hybrid DFT (HSE06) predicts that CuGeON in Pmc21 has a total magnetic moment per atom of 0.00 μ_B/atom.
DFT (LDA) predicts that YPdAu2 in Pmmn has a V/N of 17.7 A^3/atom.
DFT (r2SCAN) predicts that LiFe2P2 in I4/mmm has a heat of formation of -0.47 eV/atom.
r2SCAN+rVV10 gives CaPbTeO6 in P312 a heat of formation of -1.69 eV/atom.
DFT (r2SCAN) predicts that La2Ir2Si in C2/c has a total magnetic moment per atom of 0.00 μ_B/atom.
r2SCAN+rVV10 gives HoFeO3 (holmium orthoferrite) in Pnma a heat of formation of -2.91 eV/atom. When it is measured, the formation enthalpy is -1364 kJ/mol (298.15 K, solid-state electrochemical cells and DSC).
DFT (r2SCAN) gives a (20-23) slab of alpha-hafnium a work function Φ of 3.73 eV. When Hf (hcp, P63/mmc) is measured, the work function is 3.9 eV (photoemission).
r2SCAN+rVV10 gives HoAgBi2 in P4/nmm a density ρ of 11.23 g/cm^3, a signed distance to the hull of all other phases (positive above) of 38 meV atom⁻¹ and a N(EF) of 0.34 per eV per atom.
DFT (r2SCAN) predicts that LaAuAl3 in I4mm has a density ρ of 6.64 g/cm^3, a signed distance to the hull of all other phases (positive above) of -49 meV atom⁻¹, an E_coh per atom of 4.35 eV/atom and a N(EF) of 0.24 per eV per atom.
DFT (r2SCAN) predicts that a (2 1 0) slab of YRhSi in Pnma (slab: large) has a H2O adsorption energy (r2SCAN) of -0.98 eV, a NH3 adsorption energy (r2SCAN) of -1.11 eV and an adsorption energy of H2O relative to that of NH3 at the r²SCAN level of 0.131 eV.
r2SCAN+rVV10 predicts that YCuIn in P-62m has a density ρ of 7.17 g/cm^3, a signed distance to the hull of all other phases (positive above) of -36 meV atom⁻¹, an E_coh per atom of 4.22 eV/atom and a N(EF) of 0.37 per eV per atom.
DFT (r2SCAN) gives Li at an interstitial site in body-centered tetragonal niobium dioxide in I41/a (remark: may include the filling of a band) a binding energy of an extra lithium atom to the host lattice of 0.80 eV and an insertion voltage for a single Li atom of 0.80 V.
DFT (r2SCAN) gives a neutral O vacancy defect in AlRu2O6 in P42/mnm a net moment change per monovacancy (ΔM_vac) of 0.27 Bohr magnetons.
DD-r2SCANH with spin-orbit coupling predicts that Li2BaSnTe4 in I-42m has a theoretical E_gap of 1.45 eV.
r2SCAN+rVV10 gives CuInSiS4 in I-4 a rigidity modulus of 24 GPa and a Young's modulus of elasticity of 61 GPa.
a hybrid's calculation of manganese's light (HSE06 ΔSCF on r2SCAN+U's structure, scaled to measurement) gives Ca(OH)Cl (calcium hydroxychloride) in P63mc a Mn²⁺ photoluminescence (PL) energy of 2.033 eV.